Simulation summary

At the TASK level, CsCdBi intermetallic (space group P4/nmm) shows a calculated E_gap of 0.00 eV.

At the MN15-L level, Nb2Cr3Mo intermetallic (space group R-3m) (+1% biaxial strain in the (0001) plane, other dimensions held) shows a calculated E_gap of 0.00 eV.

At the HSE06 level, the yttrium aluminum nitride Y5AlN6 (space group Cmmm) (on the lattice of Sc5AlN6) shows a calculated E_gap of 0.54 eV.

According to HSE06, the calcium yttrium selenide Ca2YSe3 (space group C2/m) has a calculated E_gap of 0.00 eV.

According to HSE06, the strontium silver phosphide SrAgP (space group P6_3/mmc) (on the lattice of BaAgP) has a calculated E_gap of 0.40 eV.

At the HSE06 level, BaSrPCl (space group R3m) shows a calculated E_gap of 2.09 eV.

According to SCAN, Sc2Pt2BiSb (space group P-4m2) has a calculated E_gap of 0.00 eV.

According to HSE06, WMoSn intermetallic (space group I4/mmm) (at 4.5 GPa) has a calculated E_gap of 0.00 eV.

According to HSE06, Ga5N2PAs2 (space group R3m) (on the lattice of Al5N2PAs2) has a calculated E_gap of 0.00 eV.

According to HISS+SOC, CaLi2In intermetallic (space group Fm-3m) has a calculated E_gap of 0.00 eV.

At the HSE06 level, the potassium sodium copper arsenide K3NaCu2As2 (space group Pm) shows a calculated E_gap of 1.51 eV.

According to M05-2X, GaAl3PAs3 (space group Amm2) (+3% biaxial strain in the (001) plane) has a calculated E_gap of 3.72 eV.

At the HSE06 level, fergusonite lutetium tantalate (space group C2/c) (-2.4% biaxial strain in the (001) plane) shows a calculated E_gap of 5.60 eV.

Experimentally, unstrained WSe2 (2H, P63/mmc) has a band gap of 1.2 eV (bulk, indirect). At the HSE06+D3(BJ) level, 2H-tungsten diselenide (space group P6_3/mmc) (-2% uniaxial strain along [0001]) shows a calculated E_gap of 1.38 eV.

According to r2SCAN, the barium strontium tungsten oxide Ba2SrW2O9 (space group R-3m) has a calculated E_gap of 3.13 eV.

At the HSE06 level, InGa3As2Bi2 (space group Amm2) shows a calculated E_gap of 0.00 eV.

At the HSE06 level, GaB4As4Sb (space group I-4) shows a calculated E_gap of 1.59 eV.

At the HSE06 level, Mg4HfAg intermetallic (space group P4/mmm) shows a calculated E_gap of 0.00 eV.

Experiment gives BP (F-43m) a band gap of 2.2 eV (powder, optical spectroscopy). According to GW (G0W0 from HSE06), wurtzite boron phosphide has a calculated E_gap of 1.89 eV.

At the PBEsol level, In6BiSb2Te2Se (space group C2/m) shows a calculated E_gap of 0.00 eV.

According to HSE06, the potassium silver tin fluoride KAgSnF6 (space group P312) has a calculated E_gap of 4.49 eV.

At the HSE06 level, KRb2InF4 (space group Pm) shows a calculated E_gap of 3.92 eV.

According to HSE06, AlIn3P3Sb (space group Pm) (+2.4% uniaxial strain along [100], other dimensions held) has a calculated E_gap of 0.69 eV.

According to vdW-DF-cx, Au4Zn2Al intermetallic (space group I4/mmm) (remark: doubtful: it relaxed to a cell whose proportions differ from the given one's by over 8%) has a calculated E_gap of 0.00 eV.

According to HSE06, In3AlAs2P2 (space group Fmm2) has a calculated E_gap of 1.41 eV.

At the HSE06 level, the rubidium potassium scandium chloride RbK2ScCl6 (space group R-3) shows a calculated E_gap of 5.82 eV.

According to SCAN0, the indium aluminum arsenide In3AlAs4 (space group P3m1) has a calculated E_gap of 1.75 eV.

According to HSE06, the lanthanum ruthenium gallium carbide LaRu2Ga2C (space group P4/mmm) has a calculated E_gap of 0.00 eV.

According to vdW-DF-C09, double perovskite strontium aluminum tantalate (space group Fm-3m) (at 4 GPa) has a calculated E_gap of 3.61 eV.

At the PBEsol level, the rubidium cesium cadmium arsenide RbCsCd2As2 (space group P-3m1) shows a calculated E_gap of 0.00 eV.

According to AM05, Y2CN2O2 (space group P63/mmc) has a calculated E_gap of 4.05 eV.

According to PBEsol, the lithium strontium silver oxide LiSr2AgO4 (space group P4/mmm) (-3% uniaxial strain along [001]) has a calculated E_gap of 0.73 eV.